r2SCAN meta-GGA run on Sr4AuHg3 (space group Pmm2) finished: density = 7.344 g/cm³, mean distance to the nearest neighbour = 3.220 Å, lattice constant a = 4.418 Å, lattice constant b = 4.858 Å, lattice constant c = 12.11 Å, mean distance from the Hg site to its 2 nearest neighbours = 3.095 Å
r2SCAN meta-GGA run on Sn3SiC (space group Ima2, No. 46), under an applied pressure of 4 GPa (remark: doubtful) finished: density of states within about 0.2 eV of the Fermi level = 0.282 states/eV per atom
r2SCAN meta-GGA run on PtHgF6 (space group R-3, No. 148), -1.6% strain applied along the [0001] axis finished: energy relative to the unstrained cell = 0.329 meV/atom, uniaxial stress, positive in tension = -0.418 GPa
HSE06 hybrid DFT run on RbAgC2 (space group P4_2/mmc, No. 131) finished: elastic constant C33 = 14.24 GPa, elastic constant C44 = 2.66 GPa, Poisson's ratio (Hill average) = 0.300
HSE06 hybrid DFT run on PtSn4-type IrSn4 finished: theoretical band gap = 0.00 eV [experiment: IrSn4 (I41/acd): band gap 0 eV (a metal, no gap)]
r2SCAN meta-GGA run on Hf4Si2CN (space group P-3m1, No. 164) finished: volume = 15.1 Å³ per atom
HSE06 hybrid DFT run on anti-ThCr2Si2-type Gd2BiO2, biaxially strained by -1% in the (001) plane finished: volume = 20.6 Å³ per atom
DFT (PBEsol) run on Sc2LiGa2 (space group P4/mbm, No. 127) finished: bulk modulus = 66 GPa
optB86b-vdW run on NaInSe2 (space group I-42d, No. 122), cell parameters taken from NaInS2 finished: theoretical band gap = 1.67 eV
DFT (PBEsol) run on Fe3Co3Pt2 (space group Fmmm, No. 69) finished: lattice constant a = 7.253 Å, lattice constant b = 7.290 Å, lattice constant c = 7.291 Å, density = 12.66 g/cm³, mean distance to the nearest neighbour = 2.571 Å, shortest distance from Fe to its first shell of neighbours = 2.571 Å
r2SCAN meta-GGA run on Ba2PbMnO6 (space group P-3m1, No. 164), up-up-down spin configuration (remark: doubtful) finished: energy relative to the parallel start = -17.06 meV per Mn atom
MS0 run on SbTeO (space group I4/mmm, No. 139) finished: energy of formation = -0.56 eV per atom